First-principles data

When Ga$_7$P$_6$As (space group #160) is calculated with PBEsol (remark: doubtful), the mean electronic relative permittivity is 11.01, the mean lattice thermal conductivity at 300 K is 43.53 W/(m K), the lattice thermal conductivity across the c axis at 300 K is 48.62 W/(m K), the lattice thermal conductivity along the c axis at 300 K is 33.35 W/(m K), the mean lattice thermal conductivity at 300 K with a single isotope of each element is 45.81 W/(m K) and the long-wavelength refractive index (mean over directions) is 3.318.
We ran PET-OMat-S (machine-learned potential) on Li2MgI4 (space group C2/m) and found that its volume is 34 Å³/atom.
When Sr$_2$SiO$_4$ (space group #11) is calculated with HSE06 (remark: doubtful), the hole mass (harmonic mean over directions) is 3.145 m_e.
When TiVGe$_2$Si$_2$ (space group #22) is calculated with PBEsol, the density of states within about 0.2 eV of the Fermi level is 0.352 states/eV per atom, the shear modulus (Hill average) is 115.5 GPa, the Young's modulus (Hill average) is 276.6 GPa, the Drude plasma energy (mean over directions) is 3.768 eV, the resistivity times mean free path, ρλ (mean over directions) is 19.22 10⁻¹⁶ Ω m² and the Poisson's ratio (Hill average) is 0.197.
We ran vdW-DF3-opt2 on TiNbVW (space group #216) (+0.75% (001) biaxial strain) (remark: without LO-TO splitting) and found that its highest zone-center phonon frequency is 236 cm-1.
When CsRbK4Te2H2 (space group I4/mmm) (-4.5% uniaxial strain along [110]) is calculated with LDA, the volume is 30 Å³/atom.
We ran r2SCAN on ordered Ga$_{0.6}$Al$_{0.4}$As$_{0.2}$Sb$_{0.8}$ (space group #44) (+1.5% uniaxial deformation along [010]) and found that its lowest optical phonon at the zone centre (negative if imaginary) is 49.13 cm⁻¹.
We ran r2SCAN on C$_2$CuN$_2$S$_2$ (space group #14) (remark: doubtful: it includes the strain energy of another functional's geometry) and found that its formation energy is 0.2 eV/atom.
We ran HSE06+D3(BJ) on Mo2SeTe3 (space group Pm) (+3% uniaxial strain along [100], other dimensions held) and found that its density of states within about 0.2 eV of the Fermi level is 0.217 states/eV per atom, its energy relative to the unstrained cell is 12.16 meV/atom and its uniaxial stress, positive in tension is 5.559 GPa.
When Mg$_2$YPt$_2$ (space group #139) is calculated with r2SCAN, the formation energy is -0.9 eV/atom.
When MgS (space group #186) (pressurized to 10 GPa) is calculated with HSE06, the theoretical band gap is 4.8 eV.
We ran PET-OMat-S (machine-learned potential) on Ru$_2$NiAl$_3$ (space group #164) and found that its lowest optical phonon at the zone centre (negative if imaginary) is 180.9 cm⁻¹.
When Au$_2$NiSn (space group #123) is calculated with r2SCAN, the volume is 17 Å³/atom.
When Ca$_4$AsTe$_2$Cl (space group #139) is calculated with r2SCAN, the lowest optical phonon at the zone centre (negative if imaginary) is 46.47 cm⁻¹, the mean electronic relative permittivity is 5.551 and the long-wavelength refractive index (mean over directions) is 2.356.
When AlNbO$_4$ (space group #30) is calculated with HSE06, the theoretical band gap is 4.8 eV.
We ran PBEsol on SrTiNiAs2 (space group I-4m2) and found that its lowest optical phonon at the zone centre (negative if imaginary) is 94.34 cm⁻¹.
When anti-K2NiF4-type Ca$_4$Sb$_2$O is calculated with PET-OMAD-S (machine-learned potential), the volume is 25 Å³/atom. Experimentally, Ca4Sb2O (I4/mmm) has a volume of 25.53 Å³/atom (diffraction).
When ZrZn$_5$Ga (space group #123) is calculated with SevenNet-0 (machine-learned potential) (remark: doubtful: it relaxed to a cell whose proportions differ from the given one's by over 8%), the formation energy is -0.1 eV/atom.
When Ca3Zn3BiSb2H3 (space group R3) is calculated with PBEsol+D3, the volume is 19 Å³/atom.
We ran PBEsol on YCaGe2 (space group Amm2, no. 38) and found that its phonon-limited resistivity at 300 K is 39 μΩ cm.
When HfGeO$_4$ (space group #65) (pressurized to 20 GPa) is calculated with r2SCAN, the theoretical band gap is 2.6 eV.
We ran HSE06 on ZnS (space group #156) (+2% equibiaxial strain in (11$\bar{2}$0), other strain components zero) and found that its theoretical smallest direct gap is 3.175 eV. In the lab, unstrained ZnS (β, zincblende, F-43m) shows a band gap of 3.84 eV.
We ran MACE-MPA-0 (machine-learned potential) on Cs$_2$Ag$_2$HfSe$_2$S$_2$ (space group #5) and found that its shear modulus (Hill average) is 12.09 GPa, its Young's modulus (Hill average) is 30.70 GPa, its highest zone-centre vibration of the computed cell is 336.6 cm⁻¹, its energy of mixing from Cs2Ag2HfSe4 and Cs2Ag2HfS4 in the C222 structure is -1.829 meV/atom, its Poisson's ratio (Hill average) is 0.269 and its longitudinal speed of sound in a polycrystal is 2.746 km/s.
We ran PBEsol on ZnAl4As4Se (space group R3m) and found that its mean electron effective mass is 0.34 m_e.